Experiment gives LiGaO2 (Pna21) a band gap of 5.6 eV (powder, optical band gap).
Task: estimate the G₀W₀@r2SCAN result for lithium metagallate (Pna21).
Answer: bandgap calculated with G0W0 6.22 eV

Q: What does G₀W₀@r2SCAN give for SrCa(CO3)2 (Pmc21)?
A: The bandgap calculated with G0W0 is 8.37 eV.

Task: estimate the G₀W₀@r2SCAN result for orthorhombic lanthanum indium oxide (Pnma).
Answer: bandgap calculated with G0W0 4.70 eV

Q: What does G₀W₀@r2SCAN give for calcium magnesium disilicate diopside?
A: The bandgap calculated with G0W0 is 8.54 eV.

When CdGeP2 (I-42d) is measured, the band gap is 1.72 eV (chalcopyrite).
Task: estimate the G₀W₀@r2SCAN result for chalcopyrite CdGeP2 (I-42d).
Answer: bandgap calculated with G0W0 1.57 eV

In the lab, GeSe3 (amorphous) shows an optical gap of 2.04 eV (film, evaporated, as-deposited, Tauc plot).
Q: What does G₀W₀@r2SCAN give for GeSe3 (P21/m)?
A: The bandgap calculated with G0W0 is 0.50 eV.

Task: estimate the G₀W₀@r2SCAN result for La2Ti3O9 (C2/m).
Answer: bandgap calculated with G0W0 3.79 eV

Task: estimate the G₀W₀@r2SCAN result for Er2MgSe4 (Pnma) (against: water) (remark: 4f levels left out).
Answer: bandgap calculated with G0W0 3.68 eV

Q: What does G₀W₀@r2SCAN give for K2Ga4O7 (P-31m)?
A: The bandgap calculated with G0W0 is 5.84 eV.

Task: estimate the G₀W₀@r2SCAN result for Cd4SeS3 (P-43m).
Answer: bandgap calculated with G0W0 2.13 eV

Task: estimate the G₀W₀@r2SCAN result for Sc2GeTe4 (C2/m).
Answer: bandgap calculated with G0W0 0.99 eV

Q: What does G₀W₀@r2SCAN give for SrBe3O4 (P-62c)?
A: The bandgap calculated with G0W0 is 6.79 eV.

Task: estimate the G₀W₀@r2SCAN result for barium metagermanate (P21/c).
Answer: bandgap calculated with G0W0 6.20 eV

Task: estimate the G₀W₀@r2SCAN result for scheelite-type potassium tetraoxotechnetate(VII).
Answer: bandgap calculated with G0W0 6.22 eV

Q: What does G₀W₀@r2SCAN give for clinopyroxene ZnSiO3 (C2/c)?
A: The bandgap calculated with G0W0 is 6.63 eV.

Task: estimate the G₀W₀@r2SCAN result for BaSrPb2O6 (Pmc21).
Answer: bandgap calculated with G0W0 1.31 eV